First-principles data

tetragonal K3Li2Bi4 (space group I4/mmm, No. 139) | r2SCAN+rVV10, from the optical spectrum | plasma energy of the free electrons 6.40 eV
hexagonal TiRh6B4 (space group P-6m2, No. 187) | DFT (r2SCAN) | energy of formation -0.3 eV per atom
rhombohedral Ag2GeWO6 (space group R3, No. 146) | DFT (r2SCAN) | energy of formation -1.5 eV per atom
rhombohedral AgCaF3 (space group R3c, No. 161) | hybrid DFT (HSE06) | calculated least direct gap 4.41 eV
orthorhombic GeTe (space group Pnma, No. 62) | r2SCAN+D4 | holes' least distance to the next band, among the states near their edge 0.21 eV | hole mass in the lightest direction 0.19 mₑ | hole mass in the heaviest direction 1.16 mₑ | holes' distance to the next band at their edge 0.39 eV | mean electron mass within the layers 1.53 mₑ [experiment: GeTe (R3m): hole mass 0.3 m_e (2e+20 carriers per cm³, density-of-states)]
cubic BiScKr2F6 (space group Fm-3m, No. 225) | DFT (r2SCAN) | energy of formation -2.6 eV per atom
Na4LuO2F3 (space group R-3m) | DFT (r2SCAN) | net moment 0.0 μB per atom
BaHg4In2Ge2 (space group P4/mmm) | DFT (PBEsol) | energy of formation -0.2 eV per atom
cubic Mg2PdIn (space group F-43m, No. 216) | DFT (LDA) | density 6.47 g/cm³ | states at Fermi level 0.24 per eV per atom
cubic LiYPtSn (space group F-43m, No. 216) | DFT (r2SCAN) | density 9.03 g/cm³ | energy above competing phases -38 meV/atom | cohesive energy 4.65 eV/atom
antifluorite Ir2P | DFT (r2SCAN) | energy above competing phases -61 meV/atom | states at Fermi level 0.25 per eV per atom
tetragonal LaRh2P2 (space group P4/nmm, No. 129) | DFT (r2SCAN) | density 7.96 g/cm³ | energy above competing phases 2 meV/atom | cohesive energy 5.55 eV/atom | states at Fermi level 0.51 per eV per atom
triclinic Pr4Sc5Rh7O24 (space group P1, No. 1) | DFT (r2SCAN) | energy of formation -2.5 eV per atom
trigonal LaYIrI (space group P-3m1, No. 164) | r2SCAN+rVV10 | energy of formation -1.1 eV per atom
trigonal Y4MgSi3 (space group P-31m, No. 162) | DFT (r2SCAN) | density 4.08 g/cm³ | cohesive energy 4.70 eV/atom | states at Fermi level 0.27 per eV per atom
rhombohedral KSrCeSbO6 (space group R3, No. 146) | r2SCAN+rVV10 | density 5.58 g/cm³ | energy above competing phases 10 meV/atom | cohesive energy 5.42 eV/atom
Tl4SnS3 (space group I4cm) | r2SCAN+rVV10 | calculated band gap 0.9 eV
tetragonal CuAlI4 (space group I-4, No. 82), temperature: 300, bands: hse06, carriers: holes, doping: 19 | AMSET (r2SCAN's bands fitted to HSE06's, with spin-orbit coupling) | share of polar phonons in the pure crystal's scattering of holes at 300 K 93 % | rate at which polar phonons scatter holes in the pure crystal at 300 K 96.2 per ps | Seebeck coefficient with 10¹⁹ holes per cm³ at 300 K by AMSET 385 μV/K
hexagonal Ba3Ca3HgSn2 (space group P-62m, No. 189) | DFT (PBE) | density 4.65 g/cm³ | energy above competing phases 62 meV/atom | cohesive energy 2.52 eV/atom | states at Fermi level 1.39 per eV per atom
monoclinic LaLuAl2O6 (space group P21/m, No. 11) | DFT (r2SCAN) | bulk modulus 203 GPa
Li3PtH3 (space group P4/mmm) | DFT (r2SCAN) | density 5.48 g/cm³ | energy above competing phases 16 meV/atom | cohesive energy 3.00 eV/atom | states at Fermi level 0.08 per eV per atom
PrSmO2Te (space group P4/nmm), temperature: 300, mass of: Pr, mass: 227.0 | Boltzmann equation in r2SCAN, with Pr's mass set to 227 | share of the lattice thermal conductivity that is tunnelling between modes at 300 K by the Boltzmann equation in r2SCAN, with one element's mass changed 3 % | share of the heat-carrying phonons' scattering that is by four-phonon collisions at 300 K by the Boltzmann equation in r2SCAN, with one element's mass changed 12 % | free path beyond which half of the heat is carried at 300 K by the Boltzmann equation in r2SCAN, with one element's mass changed 11.7 nm
cubic La4Pb3 (space group I-43d, No. 220) | r2SCAN+rVV10 | volume 34 Å³ per atom [experiment: volume 33.81 Å³/atom (diffraction)]
rhombohedral Mg2Ni3Be (space group R-3m, No. 166) | DFT (r2SCAN) | resistivity at 300 K of a square wire 8 nm wide in r2SCAN 13.5 μΩ cm